{"compound": "tetragonal W8Cr", "space_group": "I4/mmm", "method": "r2SCAN+rVV10", "density of states N(E) averaged over approximately E_F ± 0.4 eV [states/eV per atom]": 0.492}
{"compound": "MgVO3", "space_group": "Cmcm", "system": "Ti substituting for V, 1 in 6", "method": "r2SCAN+rVV10", "substitution energy E_sub [eV]": -1.78}
{"compound": "tetragonal WV2O6", "space_group": "P42/mnm", "experiment": "ordered moment = 0.9 μB (for V, neutron powder diffraction)", "method": "DFT-PBEsol", "density of states N(E) averaged over approximately E_F ± 0.4 eV [states/eV per atom]": 0.568, "spin polarization P close to the Fermi level [%]": 44.07, "largest single-site spin moment (m_max) [μ_B]": 1.253}
{"compound": "monoclinic In7AlP7As", "space_group": "Pm", "system": "neutral In-site vacancy (VIn) (site 4 of 7), 32-atom simulation cell", "method": "MVS", "remark": "doubtful: the moment doesn't fit the electron count, so bands are partly filled on this k-mesh", "cell spin magnetic moment [μ_B]": 1.454, "largest single-site spin moment (m_max) [μ_B]": 0.267}
{"compound": "TiSn4S5Se5", "system": "atomically thin sheet", "method": "DFT-PBEsol", "remark": "doubtful: it relaxed to a cell whose proportions differ from the given one's by over 8%", "conduction band minimum below the vacuum level [eV]": 5.71}
{"compound": "tetragonal LiCl", "space_group": "P42/mnm", "system": "(110) surface, film thickness 11.6 Å", "method": "DFT-r2SCAN", "surface formation energy [J m⁻²]": 0.56}
{"compound": "half-Heusler TiPtGe", "space_group": "F-43m", "system": "substitutional Pd impurity at the Ge site (PdGe), 1 of 8 replaced", "method": "r2SCAN+rVV10", "substitution energy E_sub [eV]": 2.67}
{"compound": "orthorhombic Zr2TiSiO8", "space_group": "Cmm2", "method": "RS-DDH", "computed largest E_g near the Fermi energy [eV]": 4.227, "computed energy of the lowest unoccupied state relative to the highest occupied state [eV]": 4.227}
{"compound": "Fe", "space_group": "Fm-3m", "system": "(001) surface, 10.2 Å film", "experiment": "Fe (phase not stated): mean surface energy = 2.08 J/m² (at melting point)", "method": "DFT (LDA)", "remark": "doubtful: it includes the strain energy of another functional's geometry", "surface formation energy [J m⁻²]": 4.34}
{"compound": "NiRhAl4", "space_group": "P4/mmm", "method": "DFT-HSE06", "remark": "doubtful: it includes the strain energy of another functional's geometry", "mixing enthalpy with respect to Fm-3m RhAl2 and Fm-3m NiAl2 [meV/atom]": 4.357}
{"compound": "tetragonal Ba2Ag2CoO2Se2", "space_group": "I4/mmm", "system": "(100) surface, film thickness 6.0 Å", "method": "DFT (LDA)", "workfunction [eV]": 3.61}
{"compound": "UIr3B2", "space_group": "P6/mmm", "system": "Fe substituting for Ir, 1 in 18", "method": "DFT-PBEsol", "remark": "doubtful", "density of states N(E) averaged over approximately E_F ± 0.4 eV [states/eV per atom]": 1.100, "spin polarization P close to the Fermi level [%]": 62.60, "cell spin magnetic moment [μ_B]": 11.09, "largest single-site spin moment (m_max) [μ_B]": 1.857}